DFT results

LDA predicts that NaGaSnO4 (No. 82) has an E_form of -1.94 eV/atom. PBEsol predicts that Rb2ZrCl2I4 (No. 12) (remark: without LO-TO splitting) has a maximum zone-center phonon frequency (no LO-TO splitting) of 309 cm^-1. MACE-MPA-0 (machine-learned potential) predicts that MoW3O12 (P4) (remark: doubtful: the cell and its end members may not have kept one structure) has a mixing energy relative to WO3 and MoO3 in the P4/ncc structure of 4.443 meV/atom. TPSSh predicts that CoAs2O6 (No. 162) (remark: not the ground state) has a net magnetic moment μ of 0.33 μ_B/atom. PBEsol gives ZnTl2SnSb4 (No. 121) a lowest zone-center optical phonon frequency (negative if imaginary) of 27.87 cm^-1. MACE-MPA-0 (machine-learned potential) gives magnesium niobate (No. 38) a Hill shear modulus of 14.21 GPa, an E_VRH of 38.68 GPa, a Hill-averaged Poisson ratio of 0.361, a longitudinal sound velocity vl (polycrystalline) of 4.524 km/s, a polycrystalline transverse sound velocity of 2.108 km/s and a Debye temperature from elastic wave velocities of 271.3 K. TPSSh gives B8 magnesium telluride (+1.5% biaxial strain in the (0001) plane, other dimensions held) a theoretical minimum vertical band gap of 2.468 eV. As measured, unstrained MgTe (F-43m) has a band gap of 3.5 eV (quoted in the Experimental column of Table 1). HSE06+D3(BJ) predicts that Mg2Cl3Br (Pmm2) has a lowest zone-center optical phonon frequency (negative if imaginary) of 49.88 cm^-1. r2SCAN gives AuIn4AlSe8 (No. 111) a cell volume per atom of 28.2 Å³/atom. QSGW gives InGa3PAs3 (No. 25) a theoretical energy gap of 1.62 eV. r2SCAN gives ThN (Fm-3m) (on the lattice of ScN) an average nearest-neighbor distance of 2.255 Å and an average distance from the Th site to its 6 nearest neighbors of 2.255 Å. PBEsol gives K2InTlI6 (R3) a bulk modulus B of 13 GPa.